Simulation summary

Crystal	Space group	Case	Functional	Remark	Result	expt.
TlI	I4/mmm, No. 139	+1% biaxial strain in the (001) plane	PBE0	-	calculated widest gap near the Fermi level 3.760 eV; calculated gap between filled and empty levels 3.760 eV	unstrained TlI (Cmcm): band gap = 2.8 eV
ZrTiS4	Pmmn, No. 59	-	HSEsol	-	calculated widest gap near the Fermi level 1.409 eV; calculated gap between filled and empty levels 1.409 eV	-
α-Si3N4	-	Sb atom occupying a Si lattice site (site 2 of 2), site fraction 1/12	r²SCANh	-	calculated widest gap near the Fermi level 1.829 eV; calculated gap between filled and empty levels 1.356 eV; net spin moment of the cell 1 μB; largest spin moment on one atom 0.236 μB	undoped Si3N4 (P31c): optical gap = 5.6 eV (powder, diffuse reflectance edge)
In2SeS	P-6m2, No. 187	Te atom occupying a Se lattice site, site fraction 1/8	PBE+D3(BJ)	-	calculated widest gap near the Fermi level 0.509 eV; calculated gap between filled and empty levels 0.509 eV	-
BaSr3F8	Pm-3m, No. 221	neutral interstitial H, calculated in a cell of 24 atoms	HSE06@PBE	-	calculated widest gap near the Fermi level 5.182 eV; calculated gap between filled and empty levels 5.182 eV; net spin moment of the cell 1 μB; largest spin moment on one atom 0.257 μB	-
In4Te2SeS	P3m1, No. 156	-	PBE0	-	calculated widest gap near the Fermi level 1.333 eV; calculated gap between filled and empty levels 1.333 eV	-
KNa4CuSb2	R-3m, No. 166	Te atom occupying a Sb lattice site, site fraction 1/8	GGA-PBEsol	-	calculated widest gap near the Fermi level 0.579 eV; calculated gap between filled and empty levels 0.000 eV	-
YNbO4	P2/c	-	HSE06@PBE	-	calculated widest gap near the Fermi level 5.408 eV; calculated gap between filled and empty levels 5.408 eV	YNbO4 (C2/c): band gap = 4.4 eV (transmittance)
anatase-type SnO2	-	Ti atom occupying a Sn lattice site, site fraction 1/10	DFT-LDA	-	calculated widest gap near the Fermi level 2.087 eV; calculated gap between filled and empty levels 2.087 eV	undoped SnO2 (P42/mnm): band gap = 3.54 eV
Al2AsSb	P1	neutral As-on-Sb antisite (site 3 of 3), 24-atom cell	HSE06 hybrid DFT	-	calculated widest gap near the Fermi level 1.593 eV; calculated gap between filled and empty levels 1.593 eV	-
Mg4ZnO5	C2/m, No. 12	Cl atom occupying an O lattice site (next to 5 Mg and 1 Zn), site fraction 1/15	LAK	-	calculated widest gap near the Fermi level 4.114 eV; calculated gap between filled and empty levels 0.000 eV	-
Ge5SiN8	I-4	neutral N vacancy (next to 2 Ge and 1 Si), 28-atom cell	GGA-PBE	doubtful: the moment doesn't fit the electron count, so bands are partly filled on this k-mesh	calculated widest gap near the Fermi level 0.877 eV; calculated gap between filled and empty levels 0.000 eV	-